DFT results

According to DFT-HSE06, ErRu2GaC (space group Cmcm) has a spin polarisation near the Fermi level of -9.98 % and a maximum atom-resolved spin moment of 3.024 Bohr magnetons.
At the MS-B86bl level, TbSF (space group #129) shows a spin polarisation near the Fermi level of -100 % and a maximum atom-resolved spin moment of 5.806 Bohr magnetons.
At the rMS-RPBEl level, FeI3 (space group #193) (at the lattice parameters of RuI3) shows a spin polarisation near the Fermi level of 27.89 % and a maximum atom-resolved spin moment of 3.606 Bohr magnetons.
At the rVV10 level, Re2Ta2S3Te5 (space group #156) (remark: doubtful: a missing or small moment may come from starting with too little spin, or none) shows a spin polarisation near the Fermi level of 7.14 % and a maximum atom-resolved spin moment of 0.515 Bohr magnetons.
At the DFT-PBEsol level, Ti2MoNbO8 (space group #21) (under biaxial strain of -1.5% in the (001) plane) shows a spin polarisation near the Fermi level of 40.98 %, a maximum atom-resolved spin moment of 1.505 Bohr magnetons, an energy relative to the unstrained structure of 2.667 meV per atom and a half-trace of the in-plane stress tensor (compression negative) of -2.125 GPa.
At the DFT-r2SCAN level, Pt8Co4Fe (space group #12) (at a pressure of 8 GPa) shows a spin polarisation near the Fermi level of -42.25 % and a maximum atom-resolved spin moment of 3.383 Bohr magnetons.
At the DFT-r2SCAN level, CsTiI3 (space group P63/mmc) (-1% biaxial strain in the (10-10) plane) shows a spin polarisation near the Fermi level of 99.41 % and a maximum atom-resolved spin moment of 1.359 Bohr magnetons.
According to HISS, Pt7Co (space group #225) (under biaxial strain of -1% in the (001) plane) has a spin polarisation near the Fermi level of -30.37 % and a maximum atom-resolved spin moment of 2.545 Bohr magnetons.
At the MS-PBEl level, MoNaF6 (space group #225) shows a spin polarisation near the Fermi level of 100 % and a maximum atom-resolved spin moment of 0.887 Bohr magnetons.
According to optB88-vdW, TiNaCs2Cl6 (space group #225) (at a pressure of 6 GPa) has a spin polarisation near the Fermi level of 100 % and a maximum atom-resolved spin moment of 0.879 Bohr magnetons.
At the mBEEF level, VRb2Br5 (space group #107) shows a spin polarisation near the Fermi level of 100 % and a maximum atom-resolved spin moment of 2.063 Bohr magnetons.
At the DFT (LDA) level, NiCoCu6 (space group #187) (remark: doubtful) shows a spin polarisation near the Fermi level of -29.45 %.
At the DFT-r2SCAN level, cubic quadruple perovskite Mn7SrO12 (under biaxial strain of -3% in the (001) plane) shows a spin polarisation near the Fermi level of 99.75 %, a maximum atom-resolved spin moment of 3.888 Bohr magnetons, an energy relative to the unstrained structure of 20.86 meV per atom and a half-trace of the in-plane stress tensor (compression negative) of -10.86 GPa.
At the AM05 level, Ga2Ni4FeMn (space group #123) shows a spin polarisation near the Fermi level of -53.99 % and a maximum atom-resolved spin moment of 3.283 Bohr magnetons.
According to DFT-PBEsol, Fe2SrBaO6 (space group #123) (remark: doubtful) has a spin polarisation near the Fermi level of -26.04 %.
At the DFT-PBEsol level, RuCoCe2Si2 (space group #115) shows a spin polarisation near the Fermi level of 68.98 % and a maximum atom-resolved spin moment of 0.499 Bohr magnetons.
According to r²SCAN+D3(BJ), VPtHfS6 (space group #149) has a spin polarisation near the Fermi level of 99.78 % and a maximum atom-resolved spin moment of 1.246 Bohr magnetons.
At the SCAN level, CuCr2S4 (space group P2/m) (remark: doubtful: differences from other cells or methods may come from unequal k-meshes, smearings or other settings) shows a spin polarisation near the Fermi level of 68.41 %.
According to DFT-PBEsol, Pd8Os (space group #139) has a spin polarisation near the Fermi level of 6.54 %, an arithmetic mean of the Voigt and Reuss shear moduli of 76.33 GPa, a Young's modulus E in the Hill approximation of 205.5 GPa, an elastic stiffness constant C11 of 340.2 GPa, an elastic stiffness constant C12 of 135.3 GPa and an elastic stiffness constant C13 of 189.9 GPa.
At the WC level, Ni9Co2Mn (space group #123) (at a pressure of 4 GPa) shows a spin polarisation near the Fermi level of -58.99 % and a maximum atom-resolved spin moment of 3.288 Bohr magnetons.
According to DFT-HSE06, Ni2NpGe2 (space group #123) (+1.5% uniaxial deformation along [001]) has a spin polarisation near the Fermi level of -12.17 % and a maximum atom-resolved spin moment of 3.247 Bohr magnetons.
At the DFT-r2SCAN level, Ni2BiF9 (space group #150) shows a spin polarisation near the Fermi level of 67.65 % and a maximum atom-resolved spin moment of 1.039 Bohr magnetons.
According to DFT-r2SCAN, CuUSb (space group #194) has a spin polarisation near the Fermi level of 38.79 % and a maximum atom-resolved spin moment of 2.528 Bohr magnetons.
According to DFT-PBEsol, Pb4Fe3O8Cl (space group P4/mmm) has a spin polarisation near the Fermi level of -66.64 % and a maximum atom-resolved spin moment of 3.556 Bohr magnetons. Measurements on Pb4Fe3O8Cl (P4/mmm) find an ordered moment of 3.94 μB (for Fe, 10 K, neutron powder diffraction).
At the DFT-PBEsol level, IrCs2Cl2Br4 (space group #139) (remark: doubtful: the smearing may have much effect on the result) shows a spin polarisation near the Fermi level of -62.57 % and a maximum atom-resolved spin moment of 0.558 Bohr magnetons.
At the DFT-r2SCAN level, Pt2FeTa (space group #139) (up-up-down magnetic order) shows a spin polarisation near the Fermi level of -20.14 % and a maximum atom-resolved spin moment of 2.820 Bohr magnetons.
At the DFT-PBEsol level, Nb2VCr2N5 (space group R3m) shows a spin polarisation near the Fermi level of -35.90 % and a maximum atom-resolved spin moment of 2.310 Bohr magnetons.
According to DFT-r2SCAN, Pt6TiGe6 (space group #191) has a spin polarisation near the Fermi level of 19.99 % and a maximum atom-resolved spin moment of 1.043 Bohr magnetons.
At the DFT-r2SCAN level, AlCo4Ti5 (space group #123) (under biaxial strain of -3% in the (110) plane) shows a spin polarisation near the Fermi level of 46.62 % and a maximum atom-resolved spin moment of 1.263 Bohr magnetons.
According to DFT-r2SCAN, ReCsCl6 (space group #166) (at a pressure of 2 GPa) has a spin polarisation near the Fermi level of 100 % and a maximum atom-resolved spin moment of 1.670 Bohr magnetons.
According to DFT-PBEsol, Ni2Cu4SiGeO10 (space group #8) (+2.25% uniaxial deformation along [001]) has a spin polarisation near the Fermi level of -7.10 % and a maximum atom-resolved spin moment of 1.531 Bohr magnetons.
According to DFT-PBEsol, CsIrF6 (space group R-3m) (-0.75% uniaxial strain along [0001]) has a spin polarisation near the Fermi level of -100 %, a maximum atom-resolved spin moment of 1.233 Bohr magnetons, an energy relative to the unstrained structure of 0.279 meV per atom and an applied uniaxial stress (σ > 0 for tension) of -0.218 GPa.